First-principles data

Within r²SCAN+rVV10, Ag1 Cl6 Se1 Tl1 (P312, trigonal) is found to have a calculated least direct gap with spin-orbit coupling of 1.77 eV.

ZnTa4Te4Se4 (F-43m) was studied in r²SCAN+rVV10, where its calculated least direct gap with spin-orbit coupling equals 0.63 eV.

ordered CdTe0.5Se0.5 (R3m, rhombohedral) was studied in r²SCAN+rVV10, where its calculated least direct gap with spin-orbit coupling equals 0.37 eV.

Within DFT-r2SCAN, As1 Ca1 O5 Sb1 (P2_12_12_1, orthorhombic) is found to have a calculated least direct gap with spin-orbit coupling of 4.10 eV.

C4H3CuI2N2 (P212121) was studied in r²SCAN+rVV10, where its calculated least direct gap with spin-orbit coupling equals 1.42 eV.

Pb2SiSe4 (P21/c) was studied in r²SCAN+rVV10, where its calculated least direct gap with spin-orbit coupling equals 1.64 eV.

Au1 F2 Rb1 (P6_3/mmc, hexagonal) was studied in DFT-r2SCAN, where its calculated least direct gap with spin-orbit coupling equals 3.50 eV.

Within r²SCAN+rVV10, NaTlCuI3 (P21/m) is found to have a calculated least direct gap with spin-orbit coupling of 2.33 eV.

Hg1 K6 S4 (P6_3mc, hexagonal) was studied in r²SCAN+rVV10, where its calculated least direct gap with spin-orbit coupling equals 1.99 eV.

Within r²SCAN+rVV10, Bi1 Ca3 I3 (Pm-3m, cubic) is found to have a calculated least direct gap with spin-orbit coupling of 1.08 eV.

Within DFT-r2SCAN, CuScSnS3 (Cmcm) is found to have a calculated least direct gap with spin-orbit coupling of 1.50 eV.

Within DFT-r2SCAN, Sr2IrNbO6 (P21/m) is found to have a calculated least direct gap with spin-orbit coupling of 0.83 eV.

I5 Rb4 Tl1 (Immm, orthorhombic) was studied in r²SCAN+rVV10, where its calculated least direct gap with spin-orbit coupling equals 3.22 eV.

Within DFT-r2SCAN, O7 P2 Sb1 (P2_1/c, monoclinic) is found to have a calculated least direct gap with spin-orbit coupling of 3.35 eV.

Within DFT-r2SCAN, Ac1 O4 V1 (I4_1/amd, tetragonal) is found to have a calculated least direct gap with spin-orbit coupling of 3.59 eV.

TlAgBaF6 (P312) was studied in DFT-r2SCAN, where its calculated least direct gap with spin-orbit coupling equals 1.77 eV.

Within r²SCAN+rVV10, Ca2 Pa1 Se6 Tl3 (C2/m, monoclinic) is found to have a calculated least direct gap with spin-orbit coupling of 1.22 eV.

Within r²SCAN+rVV10, Bi1 I6 In2 Tl1 (R3, rhombohedral) is found to have a calculated least direct gap with spin-orbit coupling of 0.99 eV.

Within r²SCAN+rVV10, I3 Sr1 Tl1 (Cmcm, orthorhombic) is found to have a calculated least direct gap with spin-orbit coupling of 3.39 eV.

Within DFT-r2SCAN, F5 O1 Pb1 V1 (Pbcm, orthorhombic) is found to have a calculated least direct gap with spin-orbit coupling of 2.34 eV.

Cs2InI5 (I4mm) was studied in r²SCAN+rVV10, where its calculated least direct gap with spin-orbit coupling equals 1.69 eV.

Within r²SCAN+rVV10, BiCdO2I (P21/m) is found to have a calculated least direct gap with spin-orbit coupling of 2.49 eV. When BiCdO2I (alloy, I4/mmm) is measured, the band gap is 2.52 eV (nanostructure, optical absorption edge).

O8 Pb1 V2 Zr1 (P-3m1, trigonal) was studied in DFT-r2SCAN, where its calculated least direct gap with spin-orbit coupling equals 3.41 eV.

C14H16CdI2N4O2 (C2/c, monoclinic) was studied in r²SCAN+rVV10, where its calculated least direct gap with spin-orbit coupling equals 3.50 eV.

Within DFT-r2SCAN, Ag2 S4 Tl2 Zr1 (C2/m, monoclinic) is found to have a calculated least direct gap with spin-orbit coupling of 1.04 eV.

Ba2 Pa1 S6 Sc1 (P2_1/c, monoclinic) was studied in r²SCAN+rVV10, where its calculated least direct gap with spin-orbit coupling equals 2.00 eV.

Within r²SCAN+rVV10, Cl6 Cs1 Hg1 Nb1 (P312, trigonal) is found to have a calculated least direct gap with spin-orbit coupling of 1.29 eV.

CsK2TaO4 (I-42m) was studied in DFT-r2SCAN, where its calculated least direct gap with spin-orbit coupling equals 4.42 eV.

Within r²SCAN+rVV10, Cl5 Hg1 Li1 Rb2 (Cmc2_1, orthorhombic) is found to have a calculated least direct gap with spin-orbit coupling of 3.02 eV.

Ag3NbI2F6 (C2/m) was studied in DFT-r2SCAN, where its calculated least direct gap with spin-orbit coupling equals 2.51 eV.

Li4 Se8 Sn3 (R-3m, rhombohedral) was studied in DFT-r2SCAN, where its calculated least direct gap with spin-orbit coupling equals 0.67 eV.

O8 Se2 Sr1 U1 (P-1, triclinic) was studied in DFT-r2SCAN, where its calculated least direct gap with spin-orbit coupling equals 2.04 eV.